DFT results

Calculations on InAlN2 (P3m1) (at 20 GPa) with DFT-PBEsol yield an atomic volume of 11.7 Å^3/atom.
Calculations on GeSi3O8 (C2/m) (biaxially strained by -1.6% in the (001) plane) with DFT-PBEsol yield an atomic volume of 8.1 Å^3/atom.
Calculations on Al10WTa (P312) (uniaxially strained by -2.4% along [11-20]) with DFT-r2SCAN yield an atomic volume of 15.3 Å^3/atom.
In experiments on AlAg (R-3m), the volume is 17.18 Å³/atom (diffraction). Calculations on AlAg (P-6m2) with DFT-PBEsol yield an atomic volume of 16.2 Å^3/atom.
Calculations on Sn2S3Te (P3m1) (biaxially strained by -1.2% in the (0001) plane) with PBE+D3(BJ) yield an atomic volume of 24.2 Å^3/atom.
In the lab, AgBr (Fm-3m) shows a volume of 24.07 Å³/atom (diffraction). Calculations on rock-salt AgBr (Fm-3m) with SCAN yield an atomic volume of 23.9 Å^3/atom.
Calculations on Ga4AsBi3 (Amm2) with SevenNet-l3i5 (machine-learned potential) yield an atomic volume of 31.0 Å^3/atom.
With DFT (LDA), we obtain for GaInSSe (P3m1) (biaxially strained by +2.4% in the (0001) plane) an atomic volume of 24.6 Å^3/atom.
Calculations on G-phase Co16Nb6Ge7 with DFT-PBE yield an atomic volume of 12.7 Å^3/atom.
With PET-OMat-S (machine-learned potential), we obtain for AlGaIn2O6 (P-6m2) (biaxially strained by -1.5% in the (0001) plane) an atomic volume of 11.4 Å^3/atom.
As measured, AlAs (F-43m) has a volume of 22.67 Å³/atom (diffraction). Calculations on cubic AlAs with DFT (LDA) yield an atomic volume of 22.4 Å^3/atom.
In the lab, unstrained PbCsBr3 (Pm-3m) shows a volume of 40.45 Å³/atom (diffraction). With LAK, we obtain for cubic PbCsBr3 (Pm-3m) (uniaxially strained by -1.5% along [110]) an atomic volume of 42.9 Å^3/atom.